First-principles data

PET-MAD-S 1.6 (machine-learned potential) gives B3 AlSb (+3% (110) biaxial strain) a volume of 30.8 A^3/atom. In experiments on unstrained AlSb (F-43m), the volume is 28.86 Å³/atom (diffraction).
PET-OMat-S (machine-learned potential) predicts that L12 ScAl3 has a volume of 17.3 A^3/atom.
r2SCAN meta-GGA gives bcc Na (pressure: 8 GPa) a volume of 23.9 A^3/atom. Measurements on Na (Im-3m) at ambient pressure find a volume of 39.49 Å³/atom (293 K, diffraction).
MACE-MPA-0 (machine-learned potential) gives tetragonal Ga3PBi2 in I-4m2 a volume of 28.4 A^3/atom.
TPSS predicts that tetragonal GaYN2 in P-4m2 has a volume of 14.8 A^3/atom.
PET-OMAD-S (machine-learned potential) gives trigonal GaB2P3 in P3m1 a volume of 14.1 A^3/atom.
GGA-PBEsol gives cubic NbFeSb in F-43m a volume of 17.0 A^3/atom.
r2SCAN meta-GGA predicts that Si-II has a volume of 15.3 A^3/atom. In experiments on Si (Fd-3m), the volume is 20.02 Å³/atom (298 K, diffraction).
GGA-PBEsol predicts that cubic GaP (+1.6% (001) biaxial strain) has a volume of 20.4 A^3/atom. Measurements on unstrained GaP (F-43m) find a volume of 20.24 Å³/atom (diffraction).
GGA-PBE predicts that Hf2Ni in I4/mcm has a volume of 17.9 A^3/atom. Measurements on it find a volume of 17.95 Å³/atom (diffraction).
SevenNet-0 (machine-learned potential) gives CsVBr3 in P63/mmc a volume of 33.9 A^3/atom. Measurements on CsVBr3 (P63/mmc) find a volume of 31.36 Å³/atom (diffraction).
r2SCAN meta-GGA predicts that D022 NbAl3 in I4/mmm has a volume of 15.7 A^3/atom.
PET-OMAD-S (machine-learned potential) gives L12 YPt3 in Pm-3m a volume of 16.7 A^3/atom. Measurements on YPt3 (Pm-3m) find a volume of 16.84 Å³/atom (diffraction).
GGA-PBEsol predicts that alpha-Hf has a volume of 21.6 A^3/atom. Measurements on it find a volume of 22.38 Å³/atom (diffraction).
r2SCAN+D4 predicts that zinc-blende CdTe (pressure: 4 GPa) has a volume of 32.2 A^3/atom. Experiment gives CdTe (F-43m) at ambient pressure a volume of 34.01 Å³/atom (diffraction).
MS2 predicts that zinc-blende BeSe in F-43m has a volume of 17.0 A^3/atom.
optB88-vdW predicts that β-KBiS2 has a volume of 27.9 A^3/atom. Experiment gives it a volume of 27.18 Å³/atom (293 K, diffraction).
r2SCAN meta-GGA predicts that tetragonal SrCd4 in I4/mmm has a volume of 26.7 A^3/atom.
r2SCAN meta-GGA predicts that HfMoCN in P3m1 has a volume of 11.2 A^3/atom.
GGA-PBEsol predicts that trigonal BaAg2S2 in P-3m1 has a volume of 23.0 A^3/atom. Measurements on BaAg2S2 (P-3m1) find a volume of 23.97 Å³/atom (diffraction).
WC predicts that rhombohedral RbScS2 in R-3m has a volume of 23.5 A^3/atom. Measurements on it find a volume of 23.98 Å³/atom (293 K, diffraction).
GFN1-xTB (tight binding) gives rock-salt PbSe in Fm-3m (at 4 GPa) a volume of 25.0 A^3/atom. Experiment gives PbSe (Fm-3m) at ambient pressure a volume of 28.71 Å³/atom (diffraction).
PET-MAD-S 1.6 (machine-learned potential) gives CrB-type NbB in Cmcm a volume of 11.5 A^3/atom. When NbB (Cmcm) is measured, the volume is 11.39 Å³/atom (diffraction).
PBE+SOC predicts that zinc-blende GaSb (-2% (001) biaxial strain) has a volume of 29.4 A^3/atom.